Calculated properties

BaCd2P2 in P-3m1, biaxial ε_∥ = -0.8%, (0001) plane by HSE06@PBE -> calculated min. direct gap 1.388 eV [expt.: unstrained BaCd2P2 (P-3m1): band gap = 1.46 eV (powder, photoluminescence)]
In5P2As3 in Imm2 by r²SCAN -> formation energy per atom -0.38 eV/atom
NbW2MoS8 in Imm2, -3% [001] uniaxial strain by PBE+D3(BJ) -> mean atomic volume 17.2 Å^3/atom
Mg2Co3Ni3C2 in P-4m2, +3% biaxial strain in the (001) plane, other dimensions held by LDA -> electronic density of states near the Fermi level (within about 0.2 eV) 0.659 states/eV per atom, E_strain 28.68 meV/atom, average in-plane stress (tensile positive) 13.81 GPa
Co2Cu3Al3 in P-6m2 by PBE -> net magnetization 0.02 μ_B/atom
MgZn2O3 in P3m1 by LDA -> calculated min. direct gap 1.196 eV [expt.: MgZn2O3 (alloy, P63mc): band gap = 3.99 eV (film, optical transmission)]
HfSeTe in P2/m by PBE+D3(BJ) -> mean atomic volume 26.6 Å^3/atom
In7AlN3Sb5 in P3m1 by PBEsol -> mean atomic volume 26.0 Å^3/atom